Compound  Space group  Case  experiment  Theory  Result
rhombohedral RbCd2BO3Cl2  R32  -  -  SevenNet-l3i5 (machine-learned potential)  elastic constant C44 4.65 GPa; highest zone-centre vibration of the computed cell 1175 cm⁻¹; Poisson's ratio (Hill average) 0.314; longitudinal speed of sound in a polycrystal 3.212 km/s; transverse speed of sound in a polycrystal 1.674 km/s; elastic Debye temperature 186.1 K
tetragonal VNb2Pt  P42/mmc  -  -  PET-OMat-S (machine-learned potential)  elastic constant C44 67.93 GPa; Poisson's ratio (Hill average) 0.310; longitudinal speed of sound in a polycrystal 5.452 km/s; transverse speed of sound in a polycrystal 2.860 km/s; elastic Debye temperature 374.4 K
CaPdZnGa  R3m  -  -  PET-OMAD-S (machine-learned potential)  elastic constant C44 19.23 GPa; Poisson's ratio (Hill average) 0.310; longitudinal speed of sound in a polycrystal 3.931 km/s; transverse speed of sound in a polycrystal 2.061 km/s; elastic Debye temperature 252.5 K
hexagonal SrCu2Al9  P6/mmm  -  -  MACE-MPA-0 (machine-learned potential)  elastic constant C44 31.53 GPa; Poisson's ratio (Hill average) 0.314; longitudinal speed of sound in a polycrystal 5.559 km/s; transverse speed of sound in a polycrystal 2.894 km/s; elastic Debye temperature 364.2 K
tetragonal LaRh2Pd4  I4/mmm  -  -  MACE-MPA-0 (machine-learned potential)  elastic constant C44 38.86 GPa; Poisson's ratio (Hill average) 0.351; longitudinal speed of sound in a polycrystal 4.076 km/s; transverse speed of sound in a polycrystal 1.954 km/s; elastic Debye temperature 251.6 K
rhombohedral Zn7Se5Te2  R3m  -  -  Stillinger-Weber (force field)  elastic constant C44 25.06 GPa; Poisson's ratio (Hill average) 0.316; longitudinal speed of sound in a polycrystal 4.718 km/s; transverse speed of sound in a polycrystal 2.448 km/s; elastic Debye temperature 280.9 K
tetragonal AgZn2InS4  I-42m  -  -  PET-MAD-S 1.6 (machine-learned potential)  elastic constant C44 30.36 GPa; Poisson's ratio (Hill average) 0.352; longitudinal speed of sound in a polycrystal 4.532 km/s; transverse speed of sound in a polycrystal 2.164 km/s; elastic Debye temperature 258.9 K
NbVAl6  P4/mmm  -  -  PET-MAD-S 1.6 (machine-learned potential)  elastic constant C44 100.8 GPa; Poisson's ratio (Hill average) 0.182; longitudinal speed of sound in a polycrystal 7.858 km/s; transverse speed of sound in a polycrystal 4.897 km/s; elastic Debye temperature 650.1 K
cubic Sc2RhZn  Fm-3m  -  -  HSE  elastic constant C44 46.12 GPa; Poisson's ratio (Hill average) 0.331; longitudinal speed of sound in a polycrystal 5.239 km/s; transverse speed of sound in a polycrystal 2.632 km/s; elastic Debye temperature 338.0 K
rhombohedral InGa4P2As3  R3m  -  -  GFN1-xTB (tight binding)  elastic constant C44 26.63 GPa; Poisson's ratio (Hill average) 0.293; Vickers hardness (empirical estimate) 4.653 GPa; longitudinal speed of sound in a polycrystal 4.688 km/s; transverse speed of sound in a polycrystal 2.538 km/s; elastic Debye temperature 293.9 K
Ga3AlP2Sb2  R3m  -  -  GGA-PBEsol  elastic constant C44 32.03 GPa; Poisson's ratio (Hill average) 0.263; Vickers hardness (empirical estimate) 5.348 GPa; longitudinal speed of sound in a polycrystal 4.886 km/s; transverse speed of sound in a polycrystal 2.769 km/s; elastic Debye temperature 316.3 K
tetragonal MgZr3Ti2  P4/mmm  -  -  PET-OMat-S (machine-learned potential)  elastic constant C44 38.53 GPa; Poisson's ratio (Hill average) 0.325; longitudinal speed of sound in a polycrystal 4.605 km/s; transverse speed of sound in a polycrystal 2.345 km/s; elastic Debye temperature 282.6 K
MgRhCuGa  F-43m  -  -  GGA-PBEsol  elastic constant C44 80.14 GPa; Drude plasma energy (mean over directions) 7.080 eV; resistivity times mean free path, ρλ (mean over directions) 7.988 10⁻¹⁶ Ω m²; Poisson's ratio (Hill average) 0.388
hexagonal Ta2RhAl3  P63/mmc  -  -  SevenNet-l3i5 (machine-learned potential)  elastic constant C44 54.08 GPa; Poisson's ratio (Hill average) 0.339; longitudinal speed of sound in a polycrystal 5.006 km/s; transverse speed of sound in a polycrystal 2.472 km/s; elastic Debye temperature 330.9 K
TiZn2Ge  P4/mmm  -  -  PET-MAD-S 1.6 (machine-learned potential)  elastic constant C44 57.40 GPa; Poisson's ratio (Hill average) 0.277; longitudinal speed of sound in a polycrystal 5.016 km/s; transverse speed of sound in a polycrystal 2.787 km/s; elastic Debye temperature 377.3 K
tetragonal MgZn4Se5  I-4  -  -  PET-OMAD-S (machine-learned potential)  elastic constant C44 33.91 GPa; Poisson's ratio (Hill average) 0.316; longitudinal speed of sound in a polycrystal 4.303 km/s; transverse speed of sound in a polycrystal 2.234 km/s; elastic Debye temperature 261.4 K
tetragonal ScPd2Zn  P4/mmm  -  -  PET-OMat-S (machine-learned potential)  elastic constant C44 29.10 GPa; Poisson's ratio (Hill average) 0.403; longitudinal speed of sound in a polycrystal 4.282 km/s; transverse speed of sound in a polycrystal 1.723 km/s; elastic Debye temperature 229.4 K
tetragonal Cs3AuBr2  I4/mmm  -  -  N12  elastic constant C44 -1.57 GPa
trigonal Cd2HgZn3Te6  P3m1  -  -  PET-OMat-S (machine-learned potential)  elastic constant C44 14.41 GPa; Poisson's ratio (Hill average) 0.310; longitudinal speed of sound in a polycrystal 3.167 km/s; transverse speed of sound in a polycrystal 1.663 km/s; elastic Debye temperature 172.7 K
tetragonal IrNiCu4  P4/mmm  -  -  SevenNet-l3i5 (machine-learned potential)  elastic constant C44 84.90 GPa; Poisson's ratio (Hill average) 0.363; longitudinal speed of sound in a polycrystal 4.673 km/s; transverse speed of sound in a polycrystal 2.164 km/s; elastic Debye temperature 315.1 K
hexagonal Ti3Fe2Ga3  P-62m  -  -  MACE-MPA-0 (machine-learned potential)  elastic constant C44 72.04 GPa; Poisson's ratio (Hill average) 0.270; longitudinal speed of sound in a polycrystal 5.402 km/s; transverse speed of sound in a polycrystal 3.033 km/s; elastic Debye temperature 415.2 K
hexagonal Ta4GaAlC2  P-6m2  -  -  PET-OMat-S (machine-learned potential)  elastic constant C44 130.0 GPa; Poisson's ratio (Hill average) 0.264; longitudinal speed of sound in a polycrystal 5.193 km/s; transverse speed of sound in a polycrystal 2.942 km/s; elastic Debye temperature 399.4 K
tetragonal Be2SnSiP4  I-4  -  -  PET-OMAD-S (machine-learned potential)  elastic constant C44 65.21 GPa; Poisson's ratio (Hill average) 0.240; longitudinal speed of sound in a polycrystal 6.773 km/s; transverse speed of sound in a polycrystal 3.962 km/s; elastic Debye temperature 499.4 K
cubic LiTiRuAs  F-43m  -  -  GGA-PBEsol  elastic constant C44 104.9 GPa; Poisson's ratio (Hill average) 0.309; longitudinal speed of sound in a polycrystal 6.002 km/s; transverse speed of sound in a polycrystal 3.158 km/s; elastic Debye temperature 444.1 K
tetragonal K2CdGeSe4  I-42m  -  -  PET-OMat-S (machine-learned potential)  elastic constant C44 6.49 GPa; Poisson's ratio (Hill average) 0.287; longitudinal speed of sound in a polycrystal 2.854 km/s; transverse speed of sound in a polycrystal 1.559 km/s; elastic Debye temperature 168.2 K
tetragonal CaPdTe  I41md  -  -  GGA-PBEsol  elastic constant C44 11.19 GPa; Poisson's ratio (Hill average) 0.379; longitudinal speed of sound in a polycrystal 3.827 km/s; transverse speed of sound in a polycrystal 1.687 km/s; elastic Debye temperature 195.5 K
Zr2S3Se  P-3m1  -  -  MACE-MPA-0+D3(BJ) (machine-learned potential)  elastic constant C44 7.89 GPa; Poisson's ratio (Hill average) 0.252
trigonal Te  P3121  P = 0.5 GPa  Te (P3121) at ambient pressure: longitudinal speed of sound 2610 m/s; Te (P3221) at ambient pressure: transverse speed of sound 1.41 km/s (polycrystal, 98% dense, ultrasonic pulse-echo); Te (hexagonal, P3121) at ambient pressure: Poisson's ratio 0.33; Te (trigonal, P3121) at ambient pressure: C44 31.4 GPa (adiabatic), Debye temperature 153 K  GGA-PBEsol  elastic constant C44 49.00 GPa; Poisson's ratio (Hill average) 0.243; longitudinal speed of sound in a polycrystal 3.320 km/s; transverse speed of sound in a polycrystal 1.935 km/s; elastic Debye temperature 202.2 K
CaRuPtSi2  I-4m2  -  -  MACE-MPA-0 (machine-learned potential)  elastic constant C44 53.46 GPa; Poisson's ratio (Hill average) 0.298; longitudinal speed of sound in a polycrystal 5.111 km/s; transverse speed of sound in a polycrystal 2.743 km/s; elastic Debye temperature 353.9 K
tetragonal RuNi3Si2  P4mm  -  -  MACE-MPA-0 (machine-learned potential)  elastic constant C44 75.46 GPa; Poisson's ratio (Hill average) 0.375
Sc3CuAl2  P4/mmm  -  -  SevenNet-l3i5 (machine-learned potential)  elastic constant C44 42.85 GPa; Poisson's ratio (Hill average) 0.364; longitudinal speed of sound in a polycrystal 5.607 km/s; transverse speed of sound in a polycrystal 2.591 km/s; elastic Debye temperature 326.8 K
In2PAs  I-42d  -  -  DFT-LDA  elastic constant C44 40.74 GPa; Poisson's ratio (Hill average) 0.296; Vickers hardness (empirical estimate) 4.613 GPa; longitudinal speed of sound in a polycrystal 4.451 km/s; transverse speed of sound in a polycrystal 2.398 km/s; elastic Debye temperature 268.3 K